Computed values

- HfMoN2 (space group P-6m2, no. 187): optB86b-vdW basal-plane ρλ 24.12 10⁻¹⁶ Ω m², product of resistivity and electron mean free path along the c direction 93.24 10⁻¹⁶ Ω m²
- NaLiN2O6 (space group R-3): PET-OMAD-S (machine-learned potential) average volume per atom 10.9 Å^3/atom
- B1 yttrium arsenide: r²SCAN average volume per atom 24.7 Å^3/atom [measured: volume = 24.21 Å³/atom (diffraction)]
- HgMgS2 (space group R3m, no. 160): PET-OMAD-S (machine-learned potential) average volume per atom 23.9 Å^3/atom
- BeZnS2 (space group R3m, no. 160), +0.5% uniaxial strain along [0001]: GGA-PBEsol average lateral strain -0.116 %
- IrAgCu2 (space group P4/mmm, no. 123): r²SCAN density of states N(E) averaged over approximately E_F ± 0.2 eV 0.561 states/eV per atom, average Fermi velocity 5.346 10⁵ m/s, stiffness matrix element C11 325.7 GPa, stiffness matrix element C12 54.66 GPa, stiffness matrix element C13 173.2 GPa, stiffness matrix element C33 271.6 GPa
- InAl2P2Sb (space group I-4m2, no. 119): rSCAN harmonic average of the effective mass of holes over crystal directions 0.240 m₀
- KLaO2 (space group R-3m, no. 166): BLYP calculated minimum vertical band gap 3.903 eV
- NaCl-type cadmium selenide: MACE-MPA-0 (machine-learned potential) average volume per atom 23.7 Å^3/atom [measured: CdSe (P63mc): volume = 28.05 Å³/atom (diffraction)]
- NbRuRhGa (space group P4mm, no. 99): GGA-PBEsol (remark: without LO-TO splitting) ω_max(Γ) 238 1/cm
- palladium ditelluride (space group P-3m1, no. 164), at 3 GPa: GGA-PBEsol phonon-limited in-plane resistivity ρ_ab at room temperature 13.35 micro-ohm cm, ρ_c (phonon-limited, 300 K) 15.82 micro-ohm cm, electron-phonon coupling constant λ 0.452, electron mean free path (EMFP) at room temperature 9.425 nm [measured: PdTe2 (CdI2-type, P-3m1) at ambient pressure: resistivity = 70 μΩ cm (single crystal, in the basal plane, 300 K, electrical transport); PdTe2 (P-3m1) at ambient pressure: resistivity = 23 μΩ cm (single crystal, 295 K, electrical transport), electron–phonon coupling constant = 0.572 (by McMillan's formula, McMillan equation)]
- hexagonal delafossite ScCuO2: revTPSS average volume per atom 12.9 Å^3/atom [measured: volume = 12.78 Å³/atom (11 K, diffraction)]
- zinc-blende gallium phosphide, at 1 GPa: GW (G₀W₀@PBEsol) calculated band gap 2.03 eV [measured: GaP (zinc-blende, F-43m) at ambient pressure: band gap = 2.3 eV (indirect)]
- ZrRuNb2N4 (space group P-6m2): PET-OMAD-S (machine-learned potential) lowest optical phonon frequency at Γ (imaginary shown as negative) -182.4 1/cm
- hafnium diselenide (space group P21/c, no. 14): GGA-PBEsol (remark: without LO-TO splitting) ω_max(Γ) 243 1/cm
- HfTiN2 (space group P4/mmm, no. 123), 1 + 1 superlattice: MACE-MPA-0 (machine-learned potential) formation energy from the elements -1.78 eV/atom
- InAl2P3 (space group I-4m2): PBE0@PBE calculated band gap 2.88 eV
- dolomite (CaMgC2O6): GGA-PBEsol (remark: doubtful) harmonic average of the effective mass of holes over crystal directions 3.932 m₀
- InBNP (space group P3m1, no. 156): GGA-PBEsol bulk modulus 136 GPa
- LaAl2Ge2 (space group P-3m1), +2% uniaxial strain along [0001], other dimensions held: GGA-PBE density of states N(E) averaged over approximately E_F ± 0.2 eV 0.369 states/eV per atom, total energy per atom referenced to zero strain 3.333 meV/atom, uniaxial stress σ (positive in tension) 2.183 GPa
- L12 Ni3Ge (space group Pm-3m, no. 221), +1.6% uniaxial strain along [111]: GGA-PBE (remark: doubtful) density of states N(E) averaged over approximately E_F ± 0.2 eV 0.502 states/eV per atom
- SiGeO4 (space group I41md): GGA-PBEsol harmonic average of the effective mass of holes over crystal directions 1.251 m₀, G_VRH 161.6 GPa, E_VRH 400.9 GPa, highest Γ-point phonon frequency of the simulation cell 878.8 1/cm, enthalpy of mixing ΔH_mix from the P42/mnm end members GeO2 and SiO2 24.49 meV/atom, VRH Poisson's ratio 0.240
- MgCdS2 (space group P-4m2, no. 115), +1% biaxial strain in the (001) plane: GGA-PBEsol calculated band gap 2.03 eV
- ZnIn2 (space group Fm-3m, no. 225): PBE+SOC (remark: doubtful) average Fermi velocity 13.07 10⁵ m/s
- GaBP2 (space group P-4m2, no. 115): LDA (remark: doubtful: the gap is so narrow that the bands may be inverted) CBM effective mass 0.25 m₀
- rock-salt sodium bromide (space group Fm-3m, no. 225), +1% uniaxial strain along [001]: WC average volume per atom 26.5 Å^3/atom [measured: unstrained NaBr (Fm-3m): volume = 26.65 Å³/atom (305 K, diffraction)]
- Li8PtO6 (space group R-3, no. 148): PET-MAD-S 1.6 (machine-learned potential) average κ_L at room temperature 4.471 W/mK, 300 K lattice thermal conductivity (LTC) transverse to the c axis 4.170 W/mK, phonon thermal conductivity along the c-axis at room temperature 5.072 W/mK, isotopically pure lattice thermal conductivity κ_pure at room temperature, averaged over x, y and z 4.489 W/mK
- fluorite-type lutetium dihydride (space group Fm-3m, no. 225): LDA average volume per atom 9.9 Å^3/atom [measured: volume = 10.62 Å³/atom (diffraction)]
- TiTaRe2 (space group P4mm): PET-OMat-S (machine-learned potential) (remark: without LO-TO splitting) ω_max(Γ) 297 1/cm
- rock-salt SrS (space group Fm-3m): GGA-PBEsol theoretical density 3.722 g/cm³, average nearest-neighbor distance ⟨d_NN⟩ 2.989 Å, lattice parameter a 5.978 Å, mean distance between the strontium site and the 6 closest atoms 2.989 Å [measured: density = 3.643 g/cm³, a = 6.02 Å (298 K)]
- wurtzite beryllium oxide, at 12 GPa: GGA-PBEsol volume strain ε_V -4.910 %
- RuAl2 (space group I4/mmm, no. 139): MACE-MPA-0 (machine-learned potential) average volume per atom 13.8 Å^3/atom